Sc6PtAl2 (P-62m), on the lattice of Hf6PtAl2 by DFT-PBEsol → N(E) within ~0.2 eV of EF 1.424 states/eV per atom
B₃CMo₆ (Amm2), -0.5% biaxial strain in the (001) plane by DFT-PBEsol → N(E) within ~0.2 eV of EF 0.494 states/eV per atom, strain energy 0.693 meV/atom, mean in-plane stress (negative in compression) -2.031 GPa
AuMgZn₂ (I4/mmm) by DFT (LDA) → N(E) within ~0.2 eV of EF 0.195 states/eV per atom, mean Fermi velocity ⟨vF⟩ 10.79 10⁵ m/s
alpha-Ti (P63/mmc), -2% uniaxial strain along [0001] by DFT (r2SCAN) → N(E) within ~0.2 eV of EF 0.921 states/eV per atom, mean Fermi velocity ⟨vF⟩ 3.174 10⁵ m/s, direction-averaged Drude plasma frequency 4.055 eV, ħω_p,ab 4.065 eV, Drude plasma energy ħω_p along the c axis 4.034 eV, ρ0λ averaged over transport directions 11.54 10⁻¹⁶ Ω m² [observed: unstrained Ti (P63/mmc): plasma energy = 2.52 eV (Drude fit by eye to infrared optical constants)]
Pt (I4/mmm) by DFT (r2SCAN) → N(E) within ~0.2 eV of EF 1.088 states/eV per atom, mean Fermi velocity ⟨vF⟩ 6.788 10⁵ m/s, direction-averaged Drude plasma frequency 10.20 eV, ħω_p,ab 9.977 eV, Drude plasma energy ħω_p along the c axis 10.64 eV, ρ0λ averaged over transport directions 3.847 10⁻¹⁶ Ω m² [observed: Pt (Fm-3m): plasma energy = 5.15 eV (Drude fit by eye to infrared optical constants)]
LaN₄Sc₃ (P4/mmm) by r2SCAN-L → N(E) within ~0.2 eV of EF 0.134 states/eV per atom
AlV (Cm) by DFT (r2SCAN) → N(E) within ~0.2 eV of EF 0.714 states/eV per atom, direction-averaged Drude plasma frequency 2.676 eV, ρ0λ averaged over transport directions 17.95 10⁻¹⁶ Ω m²
BaCdGaPd (R3m), -1% uniaxial strain along [0001] by hybrid DFT (HSE06) → N(E) within ~0.2 eV of EF 0.487 states/eV per atom, mean Fermi velocity ⟨vF⟩ 6.039 10⁵ m/s, strain energy 0.433 meV/atom, uniaxial stress (+ tensile, − compressive) -0.531 GPa
TaS2F (Imma) by mBEEF → N(E) within ~0.2 eV of EF 0.134 states/eV per atom
GaZr₃ (P6₃/mmc) by hybrid DFT (HSE06) → N(E) within ~0.2 eV of EF 0.500 states/eV per atom
GeMn₂ (P6₃/mmc), -0.5% biaxial strain in the (0001) plane by hybrid DFT (HSE06) → N(E) within ~0.2 eV of EF 0.614 states/eV per atom, spin polarisation near the Fermi level -53.96 %, largest atomic spin magnetic moment 4.254 μB
Ir₅Rh₃ (P4/mmm) by DFT (r2SCAN) → N(E) within ~0.2 eV of EF 0.963 states/eV per atom
NbTiB4 (P6/mmm) by r2SCAN+rVV10 → N(E) within ~0.2 eV of EF 0.234 states/eV per atom, direction-averaged Drude plasma frequency 6.852 eV, ħω_p,ab 6.871 eV, Drude plasma energy ħω_p along the c axis 6.815 eV, ρ0λ averaged over transport directions 8.788 10⁻¹⁶ Ω m², basal-plane ρλ 8.749 10⁻¹⁶ Ω m²
CHfSiV (Pmn2₁) by optB88-vdW → N(E) within ~0.2 eV of EF 0.625 states/eV per atom
NiTi₂Zr (P4/mmm) by r2SCAN+rVV10 → N(E) within ~0.2 eV of EF 0.907 states/eV per atom, mean Fermi velocity ⟨vF⟩ 2.817 10⁵ m/s
InGa2Sn (P4/mmm) by DFT (r2SCAN) → N(E) within ~0.2 eV of EF 0.422 states/eV per atom